DFT results

| crystal | space group | system | method | remark | result | experiment |
|---|---|---|---|---|---|---|
| NaH | Fm-3m | - | MACE-MPA-0 (machine-learned potential) | without LO-TO splitting | maximum zone-center phonon frequency (no LO-TO splitting) 495 1/cm | highest zone-centre phonon 500.3 cm⁻¹ (powder, zone-centre TO phonon) |
| SiAl<sub>2</sub> | I4/mmm | - | PBEsol | doubtful | mean Fermi speed 12.49 10⁵ m/s | - |
| cochromite (cobalt chromite) | - | - | PBE | doubtful: it includes the strain energy of another functional's geometry | E<sub>f</sub> -1.67 eV per atom | formation enthalpy -2.1205 eV/atom (spinel, 298 K) |
| Pb<sub>3</sub>S<sub>2</sub>Se | P-3m1 | - | LDA | - | E<sub>f</sub> -0.59 eV per atom | - |
| NiMo<sub>2</sub> | Fm-3m | - | PBEsol | - | density ρ 9.070 g/cc; mean distance to the closest neighbouring atom 2.461 Å; lattice parameter a 5.683 Å; ⟨d⟩ from the Mo site to its 4 NNs 2.461 Å | - |
| MgLiSn | F-43m | - | PBE | - | incompressibility 34 GPa | - |
| double perovskite Ca<sub>2</sub>TiSiO<sub>6</sub> | - | - | LDA | - | calculated direct band gap 2.367 eV | - |
| delafossite copper aluminum oxide | R-3m | - | HSE06 | - | calculated direct band gap 4.131 eV | - |
| InGaAs2 | Cm | - | PBEsol | - | relative energy taking the Cm atomic ordering with 56% unlike-species pairs as zero 13.89 meV per atom | - |
| FePt<sub>3</sub> | P4/mmm | at 6 GPa | PBEsol | - | lattice parameter a 3.837 Å; cell length c 3.796 Å; density ρ 19.05 g/cc; mean distance to the closest neighbouring atom 2.699 Å; minimum first-shell distance around Fe 2.699 Å; longest Fe–X distance (X = first-shell neighbor) 2.713 Å | FePt3 (isoferroplatinum, Pm-3m) at ambient pressure: density 18.42 g/cm³ (calculated from X-ray cell) |
| Tl<sub>3</sub>Ga<sub>3</sub>S<sub>2</sub>Se<sub>4</sub> | - | isolated sheet | HSE06@PBE | - | EA 4.33 eV | - |
| silicon carbide | Imm2 | - | PBE | doubtful: the gap is so narrow that the bands may be inverted | conduction-band effective mass 0.32 m₀ | SiC (α, P63mc): electron mass 0.6 m_e (averaged effective mass) |